First-principles data

* C49 TiSi2 (space group Cmcm), (001) surface, 7.1 Å film: PBE average DOS within approximately ±0.2 eV of the Fermi level 0.455 states/eV per atom
* BiSbS$_3$, atomically thin sheet: vdW-DF-cx E$_{vac}$ − E$_{VBM}$ 6.0 eV
* hexagonal lanthanum chloride, neutral H in an interstitial position (H$_{i}$), 24 atoms per supercell: PBE displacement d$_{max}$ of the most displaced host atom 0.272 angstrom
* ordered NiGe$_{0.5}$Si$_{0.5}$ (space group Pmn2$_1$, No. 31), (010) slab, 10.7-Å-thick slab: PBE work function φ 4.6 eV
* TaNbC2 (space group P4/mmm), (110) surface, 8.9 Å film: WC (remark: doubtful: it includes the strain energy of another functional's geometry) surface energy σ 1.7 J/m^2
* Sn$_2$Ge$_4$Se$_3$Te$_3$ (space group Cm, No. 8), (010) slab, 18.8-Å-thick slab: PBEsol E$_{vac}$ − E$_{VBM}$ 4.5 eV
* lead zirconate (space group P4mm, No. 99): PBEsol highest Gamma-point phonon wavenumber of the calculated cell 801.3 cm⁻¹
* trigonal kalsilite (KAlSiO$_4$), substitutional In impurity at the Si site (In$_{Si}$), 1 out of 6: r2SCAN (remark: doubtful) energy of substitution 8.3 eV
* PdNi$_6$AgIn$_4$ (space group Pmm2, No. 25): LDA average DOS within approximately ±0.4 eV of the Fermi level 0.759 states/eV per atom
* ScTaReZn (space group F-43m), neutral Zn vacancy, 32-atom cell: PBEsol average DOS within approximately ±0.4 eV of the Fermi level 0.657 states/eV per atom
* ordered SnS$_{0.5}$Se$_{1.5}$ (space group Pm, No. 6), atomically thin sheet, number of layers: 1: GLLB-SC calculated smallest valence-to-conduction band gap at the same k-point 1.663 eV
* ZrSiC$_2$ (space group Pmc2$_1$, No. 26), (010) slab, 6.2-Å-thick slab: PBE calculated smallest valence-to-conduction band gap at the same k-point 0.477 eV
* ordered Cd$_{0.5}$Zn$_{0.5}$S$_{0.5}$Se$_{0.5}$ (space group P3m1, No. 156), (11-20) slab, 6.0-Å-thick slab: PBEsol E$_{vac}$ − E$_{VBM}$ 5.9 eV
* Ta$_3$Ge$_2$Si$_4$ (space group C222, No. 21): PET-OMat-S (machine-learned potential) mean atomic volume 15 Å³ per atom
* NaScZn$_4$N$_4$ (space group P2/m, No. 10), (100) slab, 11.5-Å-thick slab: r²SCAN+D3(BJ) conduction band minimum below the vacuum level 2.5 eV
* SnHf$_3$O$_8$ (space group P3m1, No. 156), neutral O-site vacancy (V$_{O}$) (site 4 of 4), vs. pure elements, 36 atoms/cell: PBE (remark: doubtful: it includes the strain energy of another functional's geometry) formation enthalpy 2.5 eV
* ordered AlP$_{0.5}$As$_{0.5}$ (space group R3m, No. 160), (11-20) slab, 7.9-Å-thick slab: PBE+D3 conduction band minimum below the vacuum level 4.1 eV
* scheelite-type zirconium germanate: MACE-MPA-0 (machine-learned potential) mean atomic volume 11 Å³ per atom [expt.: volume 10.41 Å³/atom (diffraction)]
* zincblende zinc telluride, (110) slab, 8.7-Å-thick slab: r²SCAN+D4 E$_{vac}$ − E$_{VBM}$ 5.4 eV [expt.: ionisation energy 5.75 eV ((110) face)]
* ZrSSe (space group P3m1, No. 156), atomically thin sheet, 3 layers thick: PBE+D3(BJ) calculated energy band gap 0.5 eV [expt.: ZrSSe (P-3m1): band gap 1.46 eV (single crystal, n-type, approximate)]
* GeSi$_5$ (space group P3m1, No. 156): PBE length of lattice vector a 3.904 angstrom, lattice parameter c 9.557 angstrom
* CdI2-type tin diselenide, atomically thin sheet, 2 layers thick: SevenNet-l3i5+D3(BJ) (machine-learned potential) energy of cleavage 0.3 J/m^2
* α-zirconium monosilicide (space group Pnma, No. 62), (100) slab, 10.4-Å-thick slab: optB88-vdW surface energy σ 2.5 J/m^2
* Pb2CdS2Se (space group P3m1), neutral Se-on-S antisite (next to 3 Cd and 3 Pb), 24-atom cell, from the pure elements: LDA formation enthalpy 0.3 eV
* Sc$_2$Ge$_2$S$_5$ (space group P-3m1, No. 164), atomically thin sheet, 2 layers thick: LDA conduction band minimum below the vacuum level 5.3 eV
* CuNi$_7$ (space group Fm-3m, No. 225), substitutional Zn impurity at the Ni site (Zn$_{Ni}$) (next to 12 Ni), 1 out of 28: PBEsol average DOS within approximately ±0.4 eV of the Fermi level 1.406 states/eV per atom, spin polarization near the Fermi level -51.43 %, largest on-site spin moment 0.563 μB
* diiron arsenide (space group P4/nmm, No. 129), substitutional Ni impurity at the Fe site (Ni$_{Fe}$) (12-fold site), 1 out of 16: PBEsol length of lattice vector a 3.548 angstrom, lattice parameter c 5.812 angstrom, mean dopant–neighbour distance over the 12 closest atoms 2.502 angstrom, ΔV$_{atom}$/V$_{atom}$ -0.730 %
* nickel phosphorus trisulfide (space group C2/m, No. 12), atomically thin sheet, number of layers: 1: PBE+D3(BJ) (remark: not the ground state) work function φ 5.2 eV
* TaVP$_2$ (space group Imm2, No. 44), (100) slab, 6.5-Å-thick slab: PBE average DOS within approximately ±0.2 eV of the Fermi level 0.833 states/eV per atom
* boron antimonide (space group F-43m, No. 216), (110) slab, 3.7-Å-thick slab: RPBE E$_{vac}$ − E$_{VBM}$ 4.7 eV
* PbGeF$_4$ (space group P2$_1$, No. 4): rVV10 formation energy -2.4 eV per atom
* wurtzite InP (space group P63mc), (10-10) surface, 14.4 Å film: PBE+D3 E$_{vac}$ − E$_{VBM}$ 5.2 eV [expt.: InP (phase not stated): ionisation energy 5.69 eV (photothreshold)]